Q: What does HSE06 give for a neutral Xe interstitial in LiCa2NSe (P4/mmm) (40-atom cell)?
A: The theoretical widest gap near the Fermi level is 1.673 eV and the theoretical gap between filled and empty levels is 1.673 eV.

Q: What does GGA-PBEsol give for the Ag1 Bi1 In1(001) surface (Immm, No. 71) (11.7 Å film)?
A: The theoretical band gap is 0.0 eV.

Task: estimate the r²SCAN result for a neutral In vacancy defect in a sheet of In1 Sb2 Te4 (28-atom cell).
Answer: height between the outermost atoms 10.92 Å, mean outward shift of the defect site's first shell of neighbours -0.082 Å and largest shift of a host atom 0.390 Å

Task: estimate the BEEF-vdW result for In4AlP3Sb2 (I-4m2) (remark: doubtful: the gap is so narrow that the bands may be inverted).
Answer: hole mass (harmonic mean over directions) 0.080 m_e

Q: What does GAM give for a free-standing 2D crystal of As3 Se4 (remark: doubtful)?
A: The density of states within about 0.4 eV of the Fermi level is 0.377 states/eV per atom.

Q: What does HISS give for the Ca1 Y3(11-20) surface (P-6m2, No. 187) (3.6 Å film)?
A: The theoretical band gap is 0.0 eV.

Q: What does MACE-MPA-0 (machine-learned potential) give for Ir1 La1 Sb1 (P-62m, No. 189)?
A: The volume is 23 Å³/atom.

Q: What does r²SCAN give for a neutral In-on-Bi antisite defect (next to 8 Bi and 4 Ca) in Bi5 Ca2 In1 (I4/mmm, No. 139) (32-atom cell)?
A: The density of states within about 0.4 eV of the Fermi level is 0.457 states/eV per atom.

Task: estimate the HSE06 result for the Al1 As2 In3 N2(010) surface (Cm, No. 8) (9.1 Å film).
Answer: ionization energy 5.0 eV

Q: What does HSE06 give for a Te atom occupying a Cu lattice site in stannite Cu2CdSnS4 (1 in 8) (remark: doubtful: it includes the strain energy of another functional's geometry)?
A: The substitution energy is 3.1 eV.

Task: estimate the r²SCAN result for a neutral Au-on-Hf antisite in HfAuAl (P-6m2) (36-atom cell, from the pure elements).
Answer: defect formation energy 1.5 eV

Task: estimate the HSE06 result for a neutral Zr-on-Sc antisite in ScZrSnC (P-6m2) (32-atom cell, from the pure elements) (remark: doubtful: it includes the strain energy of another functional's geometry).
Answer: defect formation energy -0.4 eV

Task: estimate the r²SCAN result for the (11-20) surface of InAlPSb (R3m) (8.4 Å film).
Answer: theoretical band gap 1.2 eV

Task: estimate the r²SCAN result for the Ag1 Cu1 Sb1(100) surface (I4/mmm, No. 139) (8.3 Å film).
Answer: surface energy 0.7 J/m2

Task: estimate the r²SCAN result for Bi substituting for N in CaMg2N2 (P-3m1) (1 in 12).
Answer: lattice constant a 3.625 Å, lattice constant c 6.297 Å, mean distance from the doped site to its 4 nearest neighbours 2.716 Å and change in volume per atom 9.604 %

Task: estimate the r2SCAN+D3(BJ) result for Nb2 O6 S2 Ta1 W1 (Cm, No. 8).
Answer: density of states within about 0.4 eV of the Fermi level 0.303 states/eV per atom and energy of mixing from TaNb2WS8 and TaNb2WO8 in the Imm2 structure 8.635 meV/atom

Task: estimate the GGA-PBEsol result for the Ac1 O6 Os1 Rb2(110) surface (Fm-3m, No. 225) (9.2 Å film).
Answer: surface energy 0.8 J/m2

Q: What does GGA-PBEsol give for Sc3RhCu2 (P-3m1)?
A: The elastic constant C33 is 185.7 GPa, the elastic constant C44 is 38.50 GPa, the Poisson's ratio (Hill average) is 0.335, the longitudinal speed of sound in a polycrystal is 5.272 km/s, the transverse speed of sound in a polycrystal is 2.627 km/s and the elastic Debye temperature is 345.2 K.

Q: What does HISS give for the Al1 Au2 Hf1(10-10) surface (P63/mmc, No. 194) (7.6 Å film) (remark: doubtful)?
A: The density of states within about 0.2 eV of the Fermi level is 0.407 states/eV per atom.

Q: What does HSE06 give for a neutral Hg vacancy defect (next to 3 Se and 1 Te) in Hg1 Se1 Te1 Zn1 (R3m, No. 160) (32-atom cell, from the pure elements) (remark: doubtful: it includes the strain energy of another functional's geometry)?
A: The defect formation energy is 2.8 eV.

Q: What does MACE-MPA-0 (machine-learned potential) give for Co1 Ga1 Mn1 Nb1 (F-43m, No. 216)?
A: The bulk modulus is 175 GPa.

Q: What does GGA-PBEsol give for MgZr2Ir3 (P4/mmm)?
A: The energy of formation is -0.7 eV/atom.

Task: estimate the GGA-PBEsol result for a neutral In vacancy defect in In1 Pd1 Ti6 (Pm-3, No. 200) (32-atom cell).
Answer: density of states within about 0.4 eV of the Fermi level 1.380 states/eV per atom

Task: estimate the r²SCAN result for Rb2PdN2O4Cl2 (Cmce).
Answer: lattice constant a 15.18 Å, lattice constant b 7.639 Å and lattice constant c 7.778 Å
Experimentally, it has a = 15.123, b = 7.75, c = 7.776 Å (diffraction, on the paper's own axes).

Q: What does HISS give for a Hf atom occupying a Zr lattice site in Nb4 Ta3 Zr1 (P4/mmm, No. 123) (1 in 4)?
A: The density of states within about 0.4 eV of the Fermi level is 1.164 states/eV per atom.

Q: What does HSE06 give for a neutral Se vacancy defect (site 2 of 2) in Se3 Y2 (C2/m, No. 12) (30-atom cell, Se-rich) (remark: doubtful: it includes the strain energy of another functional's geometry)?
A: The defect formation energy is 4.8 eV.

Q: What does r2SCAN+D4 give for an I atom occupying a Br lattice site in Ag1 Br6 Fr2 Lu1 (I4/mmm, No. 139) (1 in 18)?
A: The substitution energy is 0.6 eV.

Q: What does HSE06 give for a neutral Pd vacancy defect (site 2 of 4) in Mg2 Pd9 Ti1 (P4/mmm, No. 123) (48-atom cell)?
A: The density of states within about 0.4 eV of the Fermi level is 0.581 states/eV per atom.

Task: estimate the TASK result for an Au atom occupying a Mg lattice site in chalcopyrite MgSiP2 (1 in 16).
Answer: net spin moment of the cell 0.987 μB and largest spin moment on one atom 0.191 μB

Task: estimate the N12 result for a Pb atom occupying a Si lattice site in Ba1 Cu1 P3 Si2 (P21/m, No. 11) (1 in 8).
Answer: theoretical widest gap near the Fermi level 0.581 eV and theoretical gap between filled and empty levels 0.581 eV

Q: What does HSE06 give for Br2 Cl1 Cs2 F3 (P3m1, No. 156)?
A: The volume is 36 Å³/atom.

Task: estimate the GGA-PBEsol result for an Ir atom occupying a Co lattice site in Co1 Mn2 Zn1 (P4mm, No. 99) (1 in 8) (remark: doubtful).
Answer: substitution energy -0.2 eV